Computed values

Compound; Symmetry; System; Method; Remark; Theoretical Eg [eV]; observed
ordered Mg0.5Zn0.5O; P-4m2; sheared by +4.5% between the [100] and [001] axes; GW (G0W0@PBE); -; 3.51; Mg0.5Zn0.5O (alloy, P63mc): band gap = 4.5 eV (film)
HgPbSe2; R-3m; at a pressure of 1.5 GPa; LAK; doubtful: the gap is so narrow that the bands may be crossed or inverted; 0.14; -
CSnO4; C2; -; HSE06; -; 2.77; -
HfSSe; R3m; -; GW (G0W0@PBE); -; 0.81; -
ordered Ba0.5Ca0.5F2; R-3m; in the unit cell of SrCaF4; PBE+D3(BJ); -; 6.98; -
BaSr2Sn3O9; P-3m1; -; PBEsol; -; 1.13; -
In3PAsSb; Cm; -; r²SCAN; doubtful: the gap is so narrow that the bands may be crossed or inverted; 0.10; -
NiCoGe4; P4/nmm; in the unit cell of CoNiSi4; r²SCAN; -; 0.00; -
SiC3; R3m; +0.75% biaxial strain in the (0001) plane; GFN1-xTB (tight binding); -; 2.23; -
PbIn3Ag3Sb; Pm; -; r²SCAN; -; 0.00; -
RuPtCu2Al8; C222; -2.25% biaxial strain in the (001) plane; r²SCAN; -; 0.00; -
Ge5Si3; P3m1; +0.5% uniaxial strain along [11-20]; HSE06; -; 0.83; -
α-quartz-type CO2; -; -; PBE; -; 6.15; -
ordered Zr0.5Ti0.5O2; Pmn21; ε_biax = +1.6% in the (010) plane; PBE+rVV10L; -; 3.29; unstrained Zr0.5Ti0.5O2 (alloy, Pbcn): band gap = 3.65 eV (diffuse reflectance at room temperature)
scheelite ZrGeO4; -; uniaxial ε_[001] = +2.25%, ε⊥ = 0; PBEsol; -; 3.83; -
Co4CdMgO6; P3m1; ε_biax = +1.5% in the (0001) plane; PBE; -; 0.00; -
PtVS4; P2/m; -; r2SCAN+D3(BJ); -; 0.00; -
BP; F-43m; in the unit cell of BAs; LDA; -; 1.33; unstrained BP (F-43m): band gap = 2.1 eV
rhombohedral NbKO3; -; -; HSE06; -; 3.75; -
FeCuH4; Cmmm; -; PBEsol; -; 0.00; -
SnGeSi2O8; P2/m; ε_biax = -1.2% in the (001) plane; r²SCAN; -; 3.03; -
rock-salt SrSe; Fm-3m; -; HSE06@PBE; -; 3.08; optical gap = 3.73 eV (NaCl type, 300 K, absorption edge)
In2GeSiO7; Cm; -; PBEsol; -; 2.46; -
LiAgCl2; Pmn21; -; PBEsol; -; 2.25; -